Ge4SSe2Te in P2/m; vdW-DF3-opt1; atomic volume: 22.4 Å3/atom
K₂HfTaO₆ in P4/mmm, P4/mmm configuration, 33% heteroatomic pairs; PET-OMAD-S (machine-learned potential); atomic volume: 13.3 Å3/atom
Fe₃Si (triiron silicide) in Fm-3m; revTPSS; atomic volume: 10.6 Å3/atom; vs measured: volume 11.34 Å³/atom (diffraction)
Ga6AlPSb6 in Imm2, -1% biaxial strain in the (001) plane; r²SCAN+rVV10; atomic volume: 26.9 Å3/atom
Ca₄ZnO₅ in I4; r2SCAN; atomic volume: 13.1 Å3/atom
Rb₂InGaAs₂O in Cm; PET-OMAD-S+D3(BJ) (machine-learned potential); atomic volume: 24.0 Å3/atom
Mg₆SnAl in P4/mmm; HSE06; atomic volume: 21.6 Å3/atom
Ti4MoGeSi2 in Imm2; r2SCAN; atomic volume: 15.1 Å3/atom
GaAl5As4Sb2 in P3m1; PBEsol; atomic volume: 24.9 Å3/atom
PdV2S6 in C2/m; r²SCAN+D3(BJ); atomic volume: 17.3 Å3/atom
stannite Cu₂HgSnS₄; PBEsol+D3(BJ); atomic volume: 20.6 Å3/atom
MgH₁₂TeO₉ in R3; MACE-MPA-0 (machine-learned potential); atomic volume: 9.2 Å3/atom
δ-AuSn, +1.5% uniaxial deformation along [0001]; r2SCAN; atomic volume: 23.1 Å3/atom; vs measured: unstrained AuSn (P63/mmc): volume 22.35 Å³/atom (diffraction)
AgCuAl₂Se₄ in Pmm2; PBEsol (remark: doubtful: it relaxed to a cell whose proportions differ from the given one's by over 8%); atomic volume: 22.6 Å3/atom
CaMgAl₄ in F-43m; LDA; atomic volume: 19.3 Å3/atom
Sc2Se2Te in Immm, +0.5% biaxial strain in the (001) plane; SCAN+rVV10; atomic volume: 26.9 Å3/atom